{"formula": "BaTaPN4", "sg": "I-4, tetragonal", "xc": "DFT (r2SCAN)", "volume [Å³/atom]": 17.8}
{"formula": "ZnAl2SiP4", "sg": "I-4, tetragonal", "xc": "DFT (r2SCAN)", "net magnetic moment [μB/atom]": 0.00}
{"formula": "LiSrBi", "sg": "Pnma, orthorhombic", "xc": "r2SCAN+D3", "net magnetic moment [μB/atom]": 0.00}
{"formula": "(CH4O)(Cl2)", "sg": "P21", "xc": "r2SCAN+D4", "volume [Å³/atom]": 14.7}
{"formula": "LaThTeBr5", "sg": "Pm, monoclinic", "xc": "rev-vdW-DF2", "density [g/cm³]": 5.98, "energy above competing phases [meV/atom]": 40}
{"formula": "As4Se2S3", "sg": "P21/m, monoclinic", "xc": "r2SCAN+rVV10", "volume [Å³/atom]": 26.3}
{"formula": "LuHfIr2", "sg": "Fm-3m, cubic", "xc": "DFT (PBE)", "net magnetic moment [μB/atom]": 0.00}
{"formula": "RbCaZr2F11", "sg": "Cm, monoclinic", "xc": "DFT (r2SCAN)", "net magnetic moment [μB/atom]": 0.00}
{"formula": "NaErCl4", "sg": "P2/c, monoclinic", "xc": "DFT (PBE)", "density [g/cm³]": 3.24, "energy above competing phases [meV/atom]": 1}
{"formula": "Sc3FeAl3Si2", "sg": "P-62m, hexagonal", "xc": "DFT (r2SCAN)", "net magnetic moment [μB/atom]": 0.00}
{"formula": "Cu7Sn3S10", "sg": "C2", "xc": "DFT (PBE)", "formation energy [eV/atom]": -0.34}
{"formula": "LiO2", "sg": "P21212", "case": "no spin", "xc": "r2SCAN+rVV10", "volume [Å³/atom]": 8.4, "observed": "LiO2 (Fm-3m): volume = 8.59 Å³/atom (diffraction)"}
{"formula": "Na4NiO4", "sg": "P42/nmc, tetragonal", "xc": "DFT (r2SCAN)", "largest atomic moment [μB]": 2.00, "magnetisation [T]": 0.33}
{"formula": "NaMnCl4", "sg": "P21/c, monoclinic", "xc": "r2SCAN+U", "density [g/cm³]": 2.55}
{"formula": "Ba2YInS5", "sg": "Cmc21, orthorhombic", "xc": "r2SCAN+rVV10", "formation energy [eV/atom]": -2.05}
{"formula": "cinnabar mercury telluride", "xc": "rev-vdW-DF2", "formation energy [eV/atom]": -0.08, "observed": "HgTe (F-43m): formation enthalpy = -7.6 kcal/mol (298 K)"}
{"formula": "LiLaB2O5", "sg": "C2221", "case": "gap: HSE06, wavelength: 589, thickness: 500", "xc": "DFT (r2SCAN)", "calculated Kane energy of the transition across the least direct gap [eV]": 0.03}
{"formula": "Sc4Pt7Ga6", "sg": "R3m, rhombohedral", "xc": "DFT (r2SCAN)", "formation energy [eV/atom]": -1.00}
{"formula": "K2IrClF5", "sg": "Cmcm", "xc": "DFT (r2SCAN)", "formation energy [eV/atom]": -2.24}
{"formula": "MgGaSbTe", "sg": "Pmm2, orthorhombic", "xc": "r2SCAN+rVV10", "mass that the first step gives off as Te [%]": 37.2}
{"formula": "ZnCl2", "sg": "Fd-3m", "xc": "DFT (r2SCAN)", "volume [Å³/atom]": 21.5, "observed": "ZnCl2 (P21/c): volume = 25.33 Å³/atom (diffraction)"}
{"formula": "spinel cobalt orthotitanate", "sg": "Fd-3m, cubic", "xc": "r2SCAN+U", "formation energy [eV/atom]": -2.13, "observed": "formation enthalpy = -1447 kJ/mol, or -2.1428 eV/atom (298 K)"}
{"formula": "MnO(OH)·H2O", "sg": "P21, monoclinic", "case": "double counting: following, kelvin: 600", "xc": "PBEsol+DMFT at 600 K", "magnetic ions' share of the states at the poorer edge of the gap by DMFT, taken as 0 if there is no gap or a wide band sets it [%]": 66}
{"formula": "BaSn2", "sg": "P-3m1, trigonal", "xc": "DFT (LDA)", "density [g/cm³]": 6.25, "states at Fermi level [per eV per atom]": 0.08}